Compound  Space group  System  measured  Method  Remark  Result
Ba$_2$AlTaO$_6$ (barium aluminum tantalate)  Fm-3m  -  -  GGA-PBEsol  -  D$_{calc}$ 7.676 g/cm^3; average nearest-neighbour interatomic distance 2.137 Å; a-axis length 7.941 Å; mean distance d$_{avg}$ of the 6 nearest atoms from the Al site 1.965 Å
MgCuSn  F-43m  -  -  GGA-PBEsol  -  elastic tensor component C$_{44}$ 39.75 GPa; ν$_{VRH}$ 0.272; polycrystalline longitudinal elastic wave velocity v$_l$ 4.590 km s⁻¹; transverse sound velocity v$_t$ of the polycrystalline aggregate 2.571 km s⁻¹; Debye temperature from elastic constants 316.8 K
AgPb3  Pm-3m  -  -  PET-OMAD-S (machine-learned potential)  -  bulk modulus B 47 GPa
ZnAgN  F-43m  -  -  r²SCAN  -  D$_{calc}$ 7.745 g/cm^3; average nearest-neighbour interatomic distance 2.354 Å; a-axis length 5.436 Å; mean distance d$_{avg}$ of the 4 nearest atoms from the Ag site 2.354 Å
B1 scandium arsenide  -  at 2 GPa  ScAs (Fm-3m) at ambient pressure: band gap 0 eV (metallic, no gap)  GGA-PBE  -  calculated band gap 0.00 eV
Al$_2$GaSbAs$_2$  I-4m2  -  -  GGA-PBEsol  -  formation energy per atom -0.25 eV per atom
AlB2-type ScB2  P6/mmm  at 5 GPa  -  r²SCAN  -  DOS near E$_F$ (about ±0.2 eV) 0.276 states/eV per atom; average electron speed at the Fermi level 6.388 10⁵ m/s
TaAl  P-3m1  -  TaAl (phase not stated): formation enthalpy -19.2 kcal/mol (298 K)  GGA-PBE  -  formation energy per atom -0.01 eV per atom
TiHf$_2$C$_3$  P-3m1  -  -  GGA-PBE  -  cell volume per atom 11.8 Å3/atom
ZnBeS$_2$  R3m  ε_[0001] = +0.5%, uniaxial  -  GGA-PBEsol  without LO-TO splitting  ω$_{max}$(Γ) 569 cm-1
InP (indium(III) phosphide)  -  ε_[111] = -2.4%, uniaxial  unstrained InP (F-43m): density 4.81 g/cm³; unstrained InP (cubic, F-43m): a = 5.87 Å (single crystal)  GGA-PBEsol  -  a-axis length 5.858 Å; D$_{calc}$ 4.821 g/cm^3; average nearest-neighbour interatomic distance 2.522 Å; shortest In nearest-neighbour distance 2.522 Å; longest center-to-vertex distance in the In coordination polyhedron 2.542 Å; ⟨ε$_⊥$⟩ 0.583 %
Zr (zirconium)  Fm-3m  -  Zr (Im-3m): volume 23.72 Å³/atom (diffraction)  EAM (force field)  -  cell volume per atom 23.3 Å3/atom
wurtzite GaAs  P63mc  -  GaAs (zincblende, F-43m): band gap 1.42 eV (300 K, spectroscopic ellipsometry)  TASK  -  calculated direct gap E$_g$,dir 1.639 eV
AlInN$_2$  P3m1  -  Al0.5In0.5N (alloy, wurtzite, P63mc): optical gap 2.56 eV (film, sputtered on sapphire, degenerate n-type 10^20-10^21 cm-3, Burstein-Moss shifted)  HSE06@PBE  -  calculated band gap 2.05 eV
NaCl-type barium telluride  -  -  formation enthalpy -269.6 kJ/mol  GGA-PBE  -  formation energy per atom -1.81 eV per atom
ZrTaC$_2$  P-6m2  -  -  WC  -  DOS near E$_F$ (about ±0.2 eV) 0.703 states/eV per atom; average electron speed at the Fermi level 3.167 10⁵ m/s
Al$_4$As$_3$P  P-43m  -  -  GFN1-xTB (tight binding)  -  bulk modulus B 69 GPa
Al$_3$NAs$_2$  I-4m2  -  -  GGA-PBEsol  -  lowest optical-branch frequency at the BZ center (negative for an imaginary mode) 78.59 cm-1; average lattice thermal conductivity at 300 K 15.79 W/mK; κ$_L$ perpendicular to c at 300 K 18.77 W/mK; average κ$_L$ at 300 K (isotopically pure) 15.79 W/mK
anatase TiO2  I41/amd  -  smallest direct gap 3.5 eV (anatase)  LDA  -  calculated direct gap E$_g$,dir 2.304 eV
Ti$_2$ZrC$_3$  I4/mmm  -  -  GGA-PBEsol  -  D$_{calc}$ 5.642 g/cm^3; average nearest-neighbour interatomic distance 2.136 Å; a-axis length 3.147 Å; unit cell dimension c 13.25 Å; mean distance d$_{avg}$ of the 6 nearest atoms from the Ti site 2.208 Å
Na$_4$H$_3$Cl  Pm-3m  -  -  rSCAN  -  direction-averaged hole mass m$_h$ (harmonic mean) 1.471 mₑ
β-cobalt aluminide  -  -  -  LDA  without LO-TO splitting  ω$_{max}$(Γ) 349 cm-1
rock-salt yttrium monoselenide  Fm-3m  -  -  GGA-PBE  -  elastic tensor component C$_{44}$ 13.23 GPa; ν$_{VRH}$ 0.327; polycrystalline longitudinal elastic wave velocity v$_l$ 4.558 km s⁻¹; transverse sound velocity v$_t$ of the polycrystalline aggregate 2.314 km s⁻¹; Debye temperature from elastic constants 267.7 K
Mo$_2$TaTi  P4mm  -  -  MACE-MPA-0 (machine-learned potential)  without LO-TO splitting  ω$_{max}$(Γ) 254 cm-1